Computed values

Crystal, Symmetry, Case, Functional, Remark, Top optical phonon [cm-1], lab value
Ni4N, Pm-3m, -0.8% biaxial strain in the (001) plane, DFT-PBEsol, without LO-TO splitting, 593, -
Fr₄Na₄SeTe₃, I4mm, -, DFT-r2SCAN, without LO-TO splitting, 185, -
Br₂Sr₂Te, R-3m, "+2.25% uniaxial strain along [0001], other dimensions held", DFT (LDA), without LO-TO splitting, 162, -
BaIrLa, P3m1, -, DFT-PBEsol, without LO-TO splitting, 134, -
InNSc₂Y, P4/mmm, +0.75% uniaxial strain along [110], DFT (LDA), without LO-TO splitting, 503, -
kesterite Cu2ZnSiS4, I-4, -, DFT-PBEsol, without LO-TO splitting, 481, -
ordered ZnSe₀.₈Te₀.₂, R3m, -, Stillinger-Weber (force field), without LO-TO splitting, 329, -
CoF₆Fr, R-3, -, DFT-r2SCAN, without LO-TO splitting, 871, -
Cd₂Se₃TeZn₂, Cm, -, PET-OMAD-S (machine-learned potential), without LO-TO splitting, 211, -
CaCu₂O₄, Pmna, -, PET-OMAD-S (machine-learned potential), without LO-TO splitting, 701, -
RaInO6I, P312, -, PET-MAD-S 1.6 (machine-learned potential), without LO-TO splitting, 646, -
infinite-layer SrCuO2, P4/mmm, +1.5% uniaxial strain along [100], PET-OMAD-S (machine-learned potential), without LO-TO splitting, 526, "unstrained SrCuO2 (Cmcm): highest zone-centre phonon = 580 cm⁻¹ (single crystal, polarized far-infrared reflectivity fit)"
D019 Ni₃Sn, -, "+1.6% biaxial strain in the (10-10) plane, other dimensions held", DFT-r2SCAN, without LO-TO splitting, 249, -
BaCdO₂, P3₁21, on the lattice of BaZnO2, DFT-r2SCAN, without LO-TO splitting, 682, -
Ca₂ISb, R-3m, -, DFT-PBEsol, without LO-TO splitting, 205, -
Al₂CO, P-4m2, -1% biaxial strain in the (001) plane, DFT-r2SCAN, without LO-TO splitting, 827, -